Computed values

r²SCAN gives Mg4NiRhCo2Sb4 (I222) (remark: doubtful: it includes the strain energy of another functional's geometry) a formation energy of -0.36 eV atom⁻¹.
r²SCAN predicts that TaC (P-62m) (-3% biaxial strain in the (10-10) plane) has a lattice parameter c of 2.911 angstrom, a density of 13.41 g/cm³, an average nearest-neighbor distance of 2.140 angstrom, a minimum first-shell distance around C of 2.117 angstrom, a maximum first-shell bond length around carbon of 2.216 angstrom and a strain component in the direction normal to (10$\bar{1}$0) of 4.323 %. In the lab, unstrained TaC (NaCl type, Fm-3m) shows a density of 14.5 g/cm³ (X-ray density).
GGA-PBEsol predicts that NiCu$_{2}$Ba$_{2}$O$_{2}$Se$_{2}$ (I4/mmm) (remark: doubtful) has a spin polarisation near the Fermi level of -34.95 % and a maximum local spin moment of 0.469 μB.
PET-OMat-S (machine-learned potential) predicts that InRbTe (Cmcm) has a K$_{0}$ of 17 GPa.
HSE06+D3 gives C$_{28}$H$_{16}$N$_{2}$ (C2/c) (3 GPa) a unit-cell edge length a of 10.29 angstrom, a b of 23.54 angstrom, a lattice parameter c of 6.787 angstrom, a density of 1.561 g/cm³, an average nearest-neighbor distance of 1.158 angstrom and a minimum first-shell distance around C of 1.076 angstrom. Experiment gives C28H16N2 (C2/c) a = 11.053, b = 23.965, c = 7.263 Å (190 K, on the paper's own axes).
GGA-PBEsol predicts that tetragonal InTlTe$_{2}$ (-3% isotropic strain within the (100) plane) has a calculated minimum direct energy gap of 0.250 eV.
GGA-PBEsol gives a sheet of HfSn2S6 (+1.2% biaxial strain in its plane) an ionization potential of 6.66 eV.
PET-OMat-S (machine-learned potential) gives cubic quadruple perovskite Mn$_{7}$CaO$_{12}$ (remark: not the ground state) a mean atomic volume of 10.5 Å3/atom. In the lab, Mn7CaO12 (R-3) shows a volume of 9.98 Å³/atom (diffraction).